Computed values

compound  symmetry  system  experiment  theory  remark  result
Mg4CuIn3  P4/mmm  -  -  r²SCAN  -  crystal density 5.04 g/cm3; ΔE vs. competing phases 27 meV/atom; atomisation energy per atom 2.35 eV atom⁻¹; total density of states (TDOS) at E_F 0.35 per eV per atom
LaZn2PN4  I-42m  temperature: 300  -  PET-OMat, anharmonic (SCPH), static frequency at 300 K, on a structure that the potential relaxed and DFT didn't  -  static-limit frequency of the softest q = 0 optical phonon at 300 K from SCPH with a machine-learned force field 144 1/cm
MgPd2In3  Cmcm  -  -  r2SCAN with the coupling to phonons  -  Sommerfeld coefficient γ (r2SCAN, SOC-corrected where applicable) 3.50 mJ/(mol K²)
Pd2InSe3  P-3m1  -  -  r²SCAN  -  MFP below which phonons contribute 50% of κ_lat at 300 K (r²SCAN, BTE) 15.9 nm; four-phonon contribution to the total scattering rate of heat-carrying phonons at 300 K (BTE, r2SCAN) 8.6 %
Li5VSi2O8  C2  -  -  r2SCAN+U  -  formation energy per atom -2.67 eV atom⁻¹
Ca3AlN3  P21/c  -  -  r²SCAN  -  largest principal value of the r2SCAN BTE lattice thermal conductivity tensor at 300 K 3.59 W/(m K)
Al4C2SeS  I-4  -  -  PBEsol, with HSE06's band energies  -  acoustic-mode share of the resistance to electron transport, to the nearest 5 percent 5 %; τ_m (electrons) 91 fs; electron mobility along the highest-mobility axis (full matrix elements) 580 cm²/(V s); absolute value of the Seebeck coefficient S at n = 10¹⁸ cm⁻³ (n-type, same model) 300 μV/K; electron density-of-states effective mass (HSE06) 0.32 m_0; relative contribution of acoustic modes to the resistivity of holes, to the nearest 5% 10 %
HfZrO  Pmn21  -  -  isotropic Eliashberg theory in r2SCAN  -  superconducting critical temperature T_c from the isotropic Eliashberg equations 0.0 K
Sc5Zr3N8  R-3m  -  -  r²SCAN  -  mean atomic volume 11.6 Å³/atom
AlSiCN  Pmn21  -  -  r2SCAN, static, by perturbation theory  -  static SHG d_max (parallel polarizations) 3.92 pm/V; static powder d_eff 2.48 pm/V
Fe3Co7  P4/mmm  -  -  r2SCAN+rVV10  -  crystal density 8.67 g/cm3; ΔE vs. competing phases 1 meV/atom; atomisation energy per atom 5.10 eV atom⁻¹; total density of states (TDOS) at E_F 0.54 per eV per atom
Zr3CdO  Cmcm  -  -  r²SCAN  -  width of the hyperbolic energy window 0.00 eV; C* value in CIELAB colour space 5; L* 79; redness (a*) -2; yellowness (b*) 4; lowest principal plasma energy 1.99 eV
GeSi7  P-43m  -  -  r2SCANh  -  formation energy per atom 0.00 eV atom⁻¹
KSnAs  P63mc  -  -  Boltzmann equation in r2SCAN+rVV10  -  off-diagonal share of the lattice thermal conductivity at 300 K from r2SCAN Boltzmann transport 2.04 %; maximum-to-minimum directional phonon thermal conductivity ratio at 300 K from vdW-corrected r²SCAN 1.85; κ_lat along the lowest-conductivity axis (T = 300 K, r2SCAN+rVV10) 2.19 W/(m K); mean phonon Γ/ω (r2SCAN+vdW, 300 K) 1.5 %; κ_l,avg (300 K, phonon BTE, r2SCAN) 3.43 W/(m K)
Pd3Te2  Cmcm  -  -  r²SCAN  -  width of the hyperbolic energy window 0.00 eV; C* value in CIELAB colour space 14; L* 80; redness (a*) 2; yellowness (b*) 14; lowest principal plasma energy 3.50 eV
Ti5Be3  P4/mmm  -  -  r²SCAN  -  r2SCAN Fermi-surface spread of the superconducting gap Δ_k, including any spin-orbit correction 81 %; intrinsic London penetration depth from r²SCAN, with any correction for spin-orbit coupling 77 nm; clean-limit coherence length (r2SCAN, with any SOC correction) 340 nm; product λ⟨ω²⟩ of EPC constant and mean square phonon frequency 367 meV²; logarithmic average phonon frequency ω_log in r2SCAN, including any spin-orbit correction 22.1 meV
Er2Pd3In  P-3m1  -  -  r²SCAN  -  crystal density 10.97 g/cm3; ΔE vs. competing phases 32 meV/atom; total density of states (TDOS) at E_F 0.47 per eV per atom
GaSi2O6  P-1  -  -  r2SCAN+rVV10  -  crystal density 3.27 g/cm3; ΔE vs. competing phases 131 meV/atom; atomisation energy per atom 5.81 eV atom⁻¹
Sr4SeS3 (101) surface  C2/m  -  -  r2SCAN+rVV10  -  specific surface energy 0.55 J/m2
Ca2Au3In5 (151) surface  Cmc21  -  -  r2SCAN+rVV10  -  specific surface energy 1.01 J/m2
Sm(OH)3  P63/m  (10-10) surface  -  r2SCAN+rVV10  4f levels left out  ionisation energy 5.99 eV
Al5C3N  P63/mmc  -  -  HSE06  -  calculated minimum direct band gap 3.07 eV
Li5Ni2O2F5  I4/mmm  -  -  r2SCAN+U  -  bulk modulus 109 GPa
Mn2FeTaO6  R3  -  -  r²SCAN  -  mean atomic volume 11.1 Å³/atom
defect chalcopyrite ZnGa2Te4  I-4  temperature: 600  -  r2SCAN+rVV10  -  κ_L,c(600 K) from DFT (r2SCAN) + phonon BTE 2.81 W/(m K)
silicon monotelluride  Cmc21  -  -  vdW-DF-cx  -  net magnetization 0.00 μB/atom
HfGeSe3  Pnma  -  -  r2SCAN+rVV10  -  calculated electronic band gap 0.97 eV
Mo3Ni2N  P4132  -  -  r²SCAN  -  width of the hyperbolic energy window 0.00 eV; C* value in CIELAB colour space 1; L* 83.7; redness (a*) 0.00; yellowness (b*) 1; lowest principal plasma energy 1.51 eV
MnFeB (10-2) surface  C2/m  -  -  r²SCAN  -  vacuum work function 4.71 eV
Ca2ScNbO6  P21/c  -  -  HSE06  -  formation energy per atom -3.25 eV atom⁻¹
KCuO  I4/mmm  -  volume 19.82 Å³/atom (diffraction)  r2SCAN+U  -  mean atomic volume 19.5 Å³/atom
Na4Cu3FeO8  R-3m  -  -  Boltzmann equation in r2SCAN+U  without scattering by spins  κ_lat anisotropy ratio (max/min) at 300 K from BTE calculations using r2SCAN with a Hubbard U correction 1.82; minimum over directions of the lattice thermal conductivity κ_l at 300 K from Boltzmann transport using r2SCAN with a Hubbard U correction 9.58 W/(m K); directionally averaged κ_L at 300 K (BTE, r2SCAN+U) 14.82 W/(m K); average κ_lat (r2SCAN+U, 300 K, grain size 20 nm) 6.4 W/(m K)